Calculated properties

With PBEsol, we obtain for stannite-type SnZnCu2Se4 a volume of 22.7 Å³/atom. Measurements on SnZnCu2Se4 (I-42m) find a volume of 22.93 Å³/atom (diffraction).